As measured, GeSe2 (I-42d) has a = 5.731, c = 9.691 Å (powder X-ray diffraction). As measured, GeSe2 (layered, α-GeS2 type, P21/c) has a density of 4.39 g/cm³.
Q: What does DFT-PBEsol give for cristobalite-like GeSe2 [I-42d]?
A: The cell length a is 5.788 Å, the c is 9.611 Å, the D_calc is 4.757 g/cc, the average nearest-neighbour interatomic distance is 2.377 Å and the average distance from Se to its 2 nearest neighbors is 2.377 Å.

Task: estimate the DFT-PBE result for GeSiN2O [Cm].
Answer: average distance from Ge to its 4 nearest neighbors 1.837 Å

Q: What does DFT (r2SCAN) give for the (010) surface of In2GaAsSb2 [Imm2] (5.7 Å thin film)?
A: The surface energy γ is 0.30 J m⁻².

Q: What does DFT-PBE give for the (110) surface of Na2CdPb [F-43m] (10.6 Å thin film)?
A: The surface energy γ is 0.32 J m⁻².

Task: estimate the LDA+U result for N substituting for O in cubic SrTiO3 [Pm-3m] (1 in 24).
Answer: M_tot per cell 1 μB and largest on-site spin moment 0.386 μB

Task: estimate the PET-OMat-S (machine-learned potential) result for CdHgSSe [P3m1].
Answer: volume per atom 28.4 Å^3/atom

Q: What does DFT (r2SCAN) give for a neutral Zr vacancy in C15 ZrZn2 [Fd-3m] (24-atom cell, Zr-rich)?
A: The defect formation enthalpy ΔH_f is 1.57 eV.

In experiments on TaC (Fm-3m), the volume is 11.04 Å³/atom (diffraction).
Q: What does DFT-PBE give for rocksalt TaC [Fm-3m]?
A: The volume per atom is 11.2 Å^3/atom.

Task: estimate the DFT-PBEsol result for Hf substituting for Sc in B2 ScAl [Pm-3m] (1 in 16).
Answer: mean density of states in a window of roughly ±0.4 eV centred on E_F 0.513 states/eV per atom

Task: estimate the DFT-PBE result for ordered NbPSe0.25S0.75 [C2] (remark: doubtful: it includes the strain energy of another functional's geometry).
Answer: mixing energy relative to NbPSe and NbPS in the Immm structure 7.220 meV per atom

Q: What does DFT (r2SCAN) give for Sr3ZrHfTiO9 [Amm2] (remark: doubtful: the cell and its end members may not have kept one structure)?
A: The mixing energy relative to Sr3ZrTi2O9 and Sr3ZrHf2O9 in the Cmmm structure is 0.202 meV per atom.

Task: estimate the revTPSS result for ordered Al0.25In0.75P0.5As0.25Sb0.25 [Pm].
Answer: volume per atom 27.2 Å^3/atom

Task: estimate the DFT-PBE result for the (11-20) surface of Ca2NCl [P-3m1] (5.4 Å thin film).
Answer: valence band maximum below the vacuum level 2.68 eV

Q: What does DFT (LDA) give for the (110) surface of TiNbRuAl2 [I4mm] (6.5 Å film) (remark: doubtful: it includes the strain energy of another functional's geometry)?
A: The surface energy γ is 2.12 J m⁻².

Task: estimate the HSE06@PBE result for a sheet of In2TeSe [Cm] (2 layers).
Answer: valence band maximum below the vacuum level 5.65 eV

Q: What does PET-OMat-S (machine-learned potential) give for In2AsP [Cm]?
A: The formation energy from the elements is -0.22 eV atom⁻¹.